Calculated properties

Ta7Pd6 [R-3m] by GGA-PBEsol => K0 234 GPa
FeS [P-6m2], at the lattice parameters of TiS by r²SCAN (remark: doubtful) => K0 95 GPa [experimental value: unstrained FeS (P-62c): bulk modulus = 73 GPa (300 K, compression data)]
InAu6Sb [I4/mmm] by GGA-PBEsol => K0 129 GPa
chalcopyrite InLiTe2 [I-42d] by PET-OMAD-S+D3(BJ) (machine-learned potential) => K0 29 GPa
WTa5Ag2 [P-4m2] by MACE-MPA-0 (machine-learned potential) => K0 163 GPa
ZnSc2LuN [P4/mmm] by PBEsol+U+D3(BJ) => K0 115 GPa
Co4Cu3 [I4/mmm] by PET-OMat-S (machine-learned potential) => K0 166 GPa
ZnNi2AgSc4 [R-3m] by GGA-PBEsol => K0 102 GPa
ZnSiPSb [Cc] by GGA-PBEsol => K0 72 GPa
Pt5Co [C2/m] by PET-OMat-S (machine-learned potential) => K0 222 GPa
AlPt6Zr [P4/mmm] by EAM (force field) => K0 186 GPa
Al2MoTi3 [Cmmm], at the lattice parameters of Ti3MoGa2 by r²SCAN => K0 154 GPa